{"compound": "Be4Si2O7(OH)2", "space_group": "Cmc21", "method": "HSE", "lattice constant a [Å]": 8.722, "lattice constant b [Å]": 15.313, "lattice constant c [Å]": 4.572, "expt.": "a = 8.713, b = 15.268, c = 4.568 Å (diffraction, on the paper's own axes)"}
{"compound": "CdSb", "space_group": "Pbca", "method": "r²SCAN+D4", "lattice constant a [Å]": 6.506, "lattice constant b [Å]": 8.291, "lattice constant c [Å]": 8.591, "expt.": "a = 6.471, b = 8.253, c = 8.526 Å (quoted from Almin, on the paper's own axes)"}
{"compound": "Ho2Ba3P4S16", "space_group": "Pbcn", "method": "rVV10", "lattice constant a [Å]": 19.207, "lattice constant b [Å]": 10.295, "lattice constant c [Å]": 12.678, "expt.": "a = 19.088, b = 10.248, c = 12.565 Å (293 K, diffraction, on the paper's own axes)"}
{"compound": "cubanite (Fe2CuS3)", "method": "r²SCAN+D4", "lattice constant a [Å]": 6.190, "lattice constant b [Å]": 10.970, "lattice constant c [Å]": 6.395, "expt.": "a = 6.22, b = 11.1, c = 6.46 Å (diffraction, on the paper's own axes)"}
{"compound": "calcite-type VBO3", "method": "GGA-PBE", "lattice constant a [Å]": 4.637, "lattice constant c [Å]": 14.662, "expt.": "a = 4.573, c = 14.32 Å (diffraction)"}
{"compound": "scheelite-type BaWO4", "space_group": "I41/a", "method": "PBE0", "lattice constant a [Å]": 5.654, "lattice constant c [Å]": 12.707, "expt.": "a = 5.61, c = 12.71 Å"}
{"compound": "Ni3Ti-type Pd3Hf", "method": "BLYP", "lattice constant a [Å]": 5.759, "lattice constant c [Å]": 9.469, "expt.": "a = 5.595, c = 9.192 Å (DO24)"}
{"compound": "NdTe2", "space_group": "P4/nmm", "method": "optB88-vdW", "lattice constant a [Å]": 4.535, "lattice constant c [Å]": 9.113, "expt.": "a = 4.413, c = 9.026 Å (diffraction)"}